Computed values

## WB2 (tungsten diboride) (P6/mmm), same cell size and shape as MgB2
DFT-PBEsol results
lowest zone-center optical phonon frequency (negative if imaginary): 125.7 1/cm

## InGaSe2 (R3m)
PET-OMAD-S+D3(BJ) (machine-learned potential) results
mean atomic volume: 25.0 Å3/atom

## Cs2TlBiBr6 (Fm-3m), -2.4% (001) biaxial strain, out-of-plane dimension fixed
HSE06@PBE results
calculated lowest direct band-gap energy E_dir: 1.877 eV

## CdSe (P63/mmc)
DFT-PBE results
mean atomic volume: 23.8 Å3/atom
experiment: CdSe (P63mc): volume = 28.05 Å³/atom (diffraction)

## AuNi3Sn4 (C2/m)
MACE-MPA-0 (machine-learned potential) results
lowest zone-center optical phonon frequency (negative if imaginary): 61.44 1/cm

## Rb2La2Sb2O (Imm2)
MACE-MPA-0 (machine-learned potential) results
mean atomic volume: 32.3 Å3/atom

## MgZn4O5 (R3m), -2% biaxial strain in the (10-10) plane
DFT-PBEsol results
electron band mass: 0.18 m₀

## MoGeSi (I4mm), +1.5% biaxial strain in the (001) plane
DFT-PBEsol results
strain component in the direction normal to (001): -0.595 %

## Pb3C2Ge (P63mc)
DFT-r2SCAN results
density of states within about 0.4 eV of the Fermi energy: 0.256 states/eV per atom

## NaLi2CuHfSe4 (P-42m)
DFT-PBE results
mean atomic volume: 26.7 Å3/atom

## La2ScAlO6 (R-3), (0001) biaxial strain, ε = +0.8%
DFT-PBEsol results
strain component in the direction normal to (0001): -0.535 %

## Zn2SSe (R-3m), on the lattice of Sn2SSe
PBE+SOC results
Fermi-surface average of vF: 2.960 10⁵ m/s

## NiCrO4 (nickel(II) chromate) (Cmcm)
DFT-PBEsol results
magnetic moment: 0.33 μ_B/atom

## InGa3Al2N6 (Cm), uniaxial [010] strain of +2%
HSE06@PBE results
calculated lowest direct band-gap energy E_dir: 3.012 eV

## HfTi3AlN3 (P-3m1)
PET-OMat-S (machine-learned potential) results
lowest zone-center optical phonon frequency (negative if imaginary): 56.01 1/cm

## PbZnSeTe (R3m), on the lattice of PbCdSeTe
DFT-PBEsol results
remark: doubtful
density of states within about 0.2 eV of the Fermi energy: 0.042 states/eV per atom

## LaY3Si6N8O6 (Cm)
MACE-MPA-0 (machine-learned potential) results
lowest zone-center optical phonon frequency (negative if imaginary): 79.35 1/cm

## Hf2Ga6C (Fm-3m)
PET-OMat-S (machine-learned potential) results
lowest zone-center optical phonon frequency (negative if imaginary): -177.6 1/cm

## IrSb3 (iridium triantimonide) (Im-3)
PET-OMAD-S (machine-learned potential) results
longitudinal sound speed in the polycrystalline material: 4.363 km/s
polycrystalline transverse sound velocity: 2.486 km/s
elastic-constant Debye temperature TD: 281.5 K
experiment: longitudinal speed of sound = 4675 m/s (skutterudite, 298 K, ultrasonic), transverse speed of sound = 2717 m/s, or 2.717 km/s (skutterudite, 298 K, ultrasonic), Debye temperature = 303 K (skutterudite)

## CuSnO2, freestanding sheet, biaxially strained in plane by +0.75%
DFT-PBEsol results
WF: 5.30 eV

## zinc blende ZnS (F-43m)
DFT (LDA) results
shear modulus (VRH average): 34.47 GPa
Young's modulus E in the Hill approximation: 90.79 GPa
C11: 110.5 GPa
C12: 68.83 GPa
C44: 48.31 GPa
experiment: shear modulus = 31.5 GPa (sphalerite, 298 K, isotropic average), Young's modulus = 74 GPa (polycrystal, standard CVD), C11 = 104.6 GPa (cubic, 293 K), C12 = 64.4 GPa (zincblende, single crystal, 298 K), C44 = 43.6 GPa (sphalerite, single crystal, 298 K)

## ZrTaSe2Te2 (P2/m)
SevenNet-l3i5 (machine-learned potential) results
remark: doubtful: it relaxed to a cell whose proportions differ from the given one's by over 8%
lowest zone-center optical phonon frequency (negative if imaginary): 30.72 1/cm

## HfZr3O8 (P-4m2), (001) biaxial strain, ε = -0.8%
rev-vdW-DF2 results
E_strain: 2.837 meV atom⁻¹
average in-plane stress (tensile positive): -4.620 GPa

## TiMoSe2Te2 (P3m1)
rev-vdW-DF2 results
ΔEf: -0.62 eV per atom